DFT results

crystal  symmetry  case  theory  remark  highest Γ-point phonon frequency [cm-1]  lab value
Al₃W₂V  #123  -  PBEsol  without LO-TO splitting  359  -
Rb₂KIrCl₆  #87  -  HSE06  without LO-TO splitting  333  -
Cd2Hg3Zn3Se8  P3m1  -  r2SCAN  without LO-TO splitting  231  -
Na₂SiSO₆  #146  -  r2SCAN+D3(BJ)  without LO-TO splitting  913  -
WC-type ZrTe  -  +1.5% [112̄0] uniaxial strain, lateral dimensions fixed  r2SCAN  without LO-TO splitting  200  -
BaSbO₃  #148  (112̄0)-plane biaxial strain: -2.25%  r2SCAN  without LO-TO splitting  627  unstrained BaSbO3 (breathing-distorted cubic perovskite, Fm-3m): highest zone-centre phonon = 672 cm⁻¹ (powder, Raman scattering)
rock-salt AgCl  Fm-3m  +1.6% uniaxial strain along [111]  PBEsol  without LO-TO splitting  120  unstrained AgCl (Fm-3m): highest zone-centre phonon = 119 cm⁻¹ (25 K, far-infrared reflection)
PdPt₂Bi₂  #166  (0001)-plane biaxial strain: -2%  r2SCAN  without LO-TO splitting  150  -
Ca₃AlO  #221  +0.5% axial strain in the [110] direction  HSE03  doubtful: the k-mesh, or the interpolation on it, may be too coarse; without LO-TO splitting  283  -
LiSb3O4Cl2  Amm2  +3% biaxial strain in the (100) plane  PBE0  without LO-TO splitting  588  -
MgLu₂HfO₆  #148  -  HSEsol  without LO-TO splitting  696  -
PdInO₂  #194  -  SevenNet-l3i5 (machine-learned potential)  without LO-TO splitting  677  -